DFT results

- CuNi [C2/m], -2.4% strain applied along the [010] axis: DFT (LDA) a-axis length 8.129 Å, lattice parameter b 2.395 Å, c-axis length 4.307 Å, calculated density 9.806 g/cm3, mean distance to the closest neighbouring atom 2.395 Å, shortest Ni–X distance (X in the first shell) 2.395 Å
- ordered PtSe$_{1.25}$Te$_{0.75}$ [P3m1], +1% strain applied along the [1-100] axis: PBE+D3(BJ) a-axis length 3.913 Å, c-axis length 19.47 Å, calculated density 10.09 g/cm3, mean distance to the closest neighbouring atom 2.594 Å, shortest Te–X distance (X in the first shell) 2.638 Å, first-shell Te bond distance (max.) 2.678 Å
- SnInO$_{3}$Br [Pmmm], +1.6% isotropic strain within the (001) plane: DFT-PBEsol a-axis length 3.654 Å, lattice parameter b 4.065 Å, c-axis length 6.565 Å, calculated density 6.154 g/cm3, mean distance to the closest neighbouring atom 2.133 Å, shortest In–X distance (X in the first shell) 2.000 Å
- MnSe [P6$_{3}$/mmc], under 16 GPa pressure: DFT-PBEsol (remark: not the ground state) a-axis length 3.252 Å, calculated density 8.319 g/cm3, mean distance to the closest neighbouring atom 2.378 Å, shortest Se–X distance (X in the first shell) 2.378 Å, first-shell Se bond distance (max.) 2.378 Å, ΔV/V -23.88 % [lab value: MnSe (NiAs type, P63/mmc) at ambient pressure: a = 3.87, c = 6.3 Å (powder, 4.2 K, neutron diffraction); MnSe (cubic, Fm-3m) at ambient pressure: density = 5.35 g/cm³]
- Pb$_{2}$Co$_{3}$Fe$_{3}$C$_{2}$ [Pmmm]: DFT-PBEsol a-axis length 3.847 Å, lattice parameter b 3.863 Å, c-axis length 7.732 Å, calculated density 11.31 g/cm3, mean distance to the closest neighbouring atom 2.087 Å, shortest Fe–X distance (X in the first shell) 1.923 Å
- Zn$_{2}$SrSb$_{2}$ [P-3m1]: DFT-PBEsol a-axis length 4.481 Å, c-axis length 7.609 Å, calculated density 5.797 g/cm3, mean distance to the closest neighbouring atom 2.810 Å, shortest Sr–X distance (X in the first shell) 3.304 Å, first-shell Sr bond distance (max.) 3.304 Å [lab value: a = 4.503, c = 7.721 Å (polycrystal)]
- MnP-type NiSi, under 2 GPa pressure: DFT-PBEsol a-axis length 5.114 Å, lattice parameter b 3.319 Å, c-axis length 5.510 Å, calculated density 6.162 g/cm3, mean distance to the closest neighbouring atom 2.260 Å, shortest Ni–X distance (X in the first shell) 2.260 Å [lab value: NiSi (Pnma): a = 5.182, b = 3.334, c = 5.619 Å (powder X-ray diffraction, on the paper's own axes); NiSi (Pnma) at ambient pressure: density = 5.93 g/cm³]
- Al$_{2}$Ga$_{2}$B$_{3}$As$_{7}$ [I-4m2], under 10 GPa pressure: DFT-PBEsol a-axis length 3.580 Å, c-axis length 37.12 Å, calculated density 5.238 g/cm3, mean distance to the closest neighbouring atom 2.181 Å, shortest Al–X distance (X in the first shell) 2.329 Å, first-shell Al bond distance (max.) 2.350 Å
- Ga$_{7}$Fe$_{2}$La$_{3}$ [Cmmm]: DFT-PBE a-axis length 4.371 Å, lattice parameter b 26.47 Å, c-axis length 4.401 Å
- Sc$_{2}$O$_{3}$ [R-3c], under 4 GPa pressure: DFT-PBEsol a-axis length 5.294 Å, c-axis length 14.01 Å, calculated density 4.041 g/cm3, mean distance to the closest neighbouring atom 2.046 Å, shortest Sc–X distance (X in the first shell) 2.046 Å, first-shell Sc bond distance (max.) 2.173 Å [lab value: Sc2O3 (Ia-3) at ambient pressure: density = 3.864 g/cm³ (powder, given as specific gravity)]
- ordered In$_{0.2}$Ga$_{0.8}$N [R3m]: DFT-PBE a-axis length 3.284 Å, c-axis length 40.47 Å, calculated density 6.111 g/cm3, mean distance to the closest neighbouring atom 1.978 Å, shortest Ga–X distance (X in the first shell) 1.939 Å, first-shell Ga bond distance (max.) 2.002 Å
- Ag2ZnSnS4 [I-42m]: DFT-PBEsol a-axis length 5.473 Å, c-axis length 11.88 Å, calculated density 4.927 g/cm3, mean distance to the closest neighbouring atom 2.392 Å, shortest Zn–X distance (X in the first shell) 2.342 Å, first-shell Zn bond distance (max.) 2.342 Å [lab value: a = 5.786, c = 10.829 Å (pirquitasite, stannite type); Ag2ZnSnS4 (pirquitasite, I-4): density = 4.822 g/cm³ (calculated from X-ray cell, X-ray diffraction)]
- Mg$_{4}$CBr$_{4}$ [I4/mmm]: DFT-r2SCAN a-axis length 4.760 Å, c-axis length 15.79 Å, calculated density 3.980 g/cm3, mean distance to the closest neighbouring atom 2.575 Å, shortest Br–X distance (X in the first shell) 2.874 Å, first-shell Br bond distance (max.) 2.902 Å
- Ru$_{3}$Ta [Pm-3m]: DFT-PBEsol a-axis length 3.855 Å, calculated density 14.04 g/cm3, mean distance to the closest neighbouring atom 2.726 Å
- Zn$_{2}$SbBr [P3m1], +2% strain applied along the [1-100] axis: PBE+D3(BJ) a-axis length 4.446 Å, c-axis length 6.886 Å, calculated density 4.776 g/cm3, mean distance to the closest neighbouring atom 2.577 Å, shortest Br–X distance (X in the first shell) 2.668 Å, first-shell Br bond distance (max.) 3.037 Å
- SnPb$_{3}$O$_{4}$ [Pm], -1% isotropic strain within the (001) plane: rev-vdW-DF2 a-axis length 5.518 Å, lattice parameter b 4.628 Å, c-axis length 5.943 Å, calculated density 8.832 g/cm3, mean distance to the closest neighbouring atom 2.218 Å, shortest O–X distance (X in the first shell) 2.108 Å
- ordered Sn$_{0.125}$Ge$_{0.125}$Si$_{0.75}$ [Cm], +0.8% isotropic strain within the (010) plane: DFT-PBE a-axis length 13.36 Å, lattice parameter b 3.982 Å, c-axis length 6.979 Å, calculated density 3.268 g/cm3, mean distance to the closest neighbouring atom 2.414 Å, shortest Ge–X distance (X in the first shell) 2.403 Å
- ScLaB$_{2}$S$_{6}$ [R-3]: DFT-r2SCAN a-axis length 6.145 Å, c-axis length 20.22 Å, calculated density 2.997 g/cm3, mean distance to the closest neighbouring atom 2.002 Å
- Ti$_{2}$Sc$_{2}$O$_{7}$ [C2/m]: DFT-r2SCAN a-axis length 6.374 Å, lattice parameter b 8.923 Å, c-axis length 5.182 Å, calculated density 3.410 g/cm3, mean distance to the closest neighbouring atom 1.876 Å, lattice angle β of the conventional cell 100.3 °
- Hg2TeS [Fmmm], at 4 GPa: DFT-PBEsol a-axis length 7.244 Å, lattice parameter b 8.822 Å, c-axis length 11.49 Å, calculated density 10.14 g/cm3, mean distance to the closest neighbouring atom 2.714 Å, avg. 1NN shell distance (Hg site) 3.141 Å
- ordered In$_{0.5}$Ga$_{0.5}$Se [P-6m2]: PBE+D3(BJ) a-axis length 3.895 Å, c-axis length 16.37 Å, calculated density 5.290 g/cm3, mean distance to the closest neighbouring atom 2.557 Å
- SrPbAsBr [Pmm2]: PBE+D3(BJ) a-axis length 4.290 Å, lattice parameter b 5.124 Å, c-axis length 7.653 Å, calculated density 4.439 g/cm3, mean distance to the closest neighbouring atom 2.873 Å, shortest As–X distance (X in the first shell) 2.789 Å
- Al$_{3}$CoTi$_{2}$ [Pmm2]: DFT-PBEsol a-axis length 3.838 Å, lattice parameter b 3.919 Å, c-axis length 11.51 Å, calculated density 4.518 g/cm3, mean distance to the closest neighbouring atom 2.626 Å
- HfSnGe3SiN8 [Pm]: DFT-PBE a-axis length 8.164 Å, lattice parameter b 3.194 Å, c-axis length 8.257 Å, calculated density 5.677 g/cm3, mean distance to the closest neighbouring atom 1.850 Å, lattice angle β of the conventional cell 117.1 °
- NiSbP [P2$_{1}$3]: DFT-PBE a-axis length 5.879 Å
- NiMgO$_{2}$ [R-3m], +1.2% isotropic strain within the (0001) plane: DFT-PBEsol a-axis length 3.015 Å, c-axis length 14.04 Å, calculated density 5.184 g/cm3, mean distance to the closest neighbouring atom 2.097 Å, shortest Ni–X distance (X in the first shell) 2.096 Å, first-shell Ni bond distance (max.) 2.096 Å
- PdNi3Ge2Si2 [Pm], +2% uniaxial strain along [001]: DFT-PBEsol a-axis length 5.313 Å, lattice parameter b 3.380 Å, c-axis length 5.906 Å, calculated density 7.578 g/cm3, mean distance to the closest neighbouring atom 2.327 Å, shortest Si–X distance (X in the first shell) 2.298 Å
- Co [Fm-3m]: DFT-PBEsol a-axis length 3.477 Å, calculated density 9.313 g/cm3, mean distance to the closest neighbouring atom 2.459 Å [lab value: a = 3.55 Å (fcc, 298 K), density = 8.8 g/cm³ (fcc, 298 K)]
- FeBF$_{5}$ [P4/n]: PBE+U a-axis length 6.630 Å, c-axis length 3.960 Å
- SnTa$_{3}$S$_{6}$ [P6$_{3}$/mcm], +2% isotropic strain within the (11-20) plane: DFT-PBEsol a-axis length 5.804 Å, c-axis length 14.78 Å, calculated density 6.669 g/cm3, mean distance to the closest neighbouring atom 2.501 Å, shortest S–X distance (X in the first shell) 2.455 Å, first-shell S bond distance (max.) 2.482 Å
- NbPb$_{2}$ScO$_{6}$ [Amm2], +2% isotropic strain within the (100) plane: DFT-PBE a-axis length 8.002 Å, lattice parameter b 6.007 Å, c-axis length 6.144 Å, calculated density 7.289 g/cm3, mean distance to the closest neighbouring atom 2.042 Å, shortest Pb–X distance (X in the first shell) 2.392 Å
- Ba2MgFe4Si4 [Cmcm]: DFT-PBE a-axis length 10.44 Å, lattice parameter b 6.979 Å, c-axis length 11.20 Å